Computed values

NbSeS in P-3m1, trigonal (P-3m1 order with 38% unlike pairs) was studied in r²SCAN+D3(BJ), where its volume equals 21 Å³/atom. Within MACE-MPA-0 (machine-learned potential), Zr2GaSe4 in P2/m, monoclinic is found to have a volume of 26 Å³/atom. Hg3Zn5S5Se3 in P3m1, trigonal (-0.5% biaxial strain in the (0001) plane) was studied in MACE-MPA-0 (machine-learned potential), where its volume equals 24 Å³/atom. Within HSE06+D3, C16H12N8O2 in P-1, triclinic is found to have a volume of 10 Å³/atom. Zr2PdAg3Al2 in P3m1 was studied in r²SCAN+rVV10, where its volume equals 18 Å³/atom. Within MACE-MPA-0 (machine-learned potential), TaNbRuCo3 in R3m, rhombohedral (+0.8% biaxial strain in the (11-20) plane) is found to have a volume of 14 Å³/atom. Cs2Te3 in Cmc21, orthorhombic (-2% uniaxial strain along [100]) was studied in PBEsol, where its volume equals 42 Å³/atom. Within r2SCAN, Co3PO8 in R-3m, rhombohedral (at 20 GPa) is found to have a volume of 9 Å³/atom. Within r²SCAN+rVV10, C4Cl4S3 in P-1, triclinic (+1.5% biaxial strain in the (001) plane) is found to have a volume of 21 Å³/atom. When unstrained C4Cl4S3 (P-1) is measured, the volume is 21.18 Å³/atom (180 K, diffraction). Within LDA, Cs2Te5 in C2/m is found to have a volume of 38 Å³/atom. Within PBEsol, Zr3Co2Cu in P4/mmm, tetragonal is found to have a volume of 16 Å³/atom. Within PET-OMat-S (machine-learned potential), TaAl2 in Pnma is found to have a volume of 16 Å³/atom. Within r2SCAN, Lu2SnTe in I-42d is found to have a volume of 39 Å³/atom. Nb3Pt2 in P63/mmc, hexagonal was studied in HSE06, where its volume equals 19 Å³/atom. Within r2SCAN, Ni5CdP in P4/mmm, tetragonal is found to have a volume of 12 Å³/atom. Hg2Cd3Te5 in R3m was studied in PBEsol, where its volume equals 34 Å³/atom.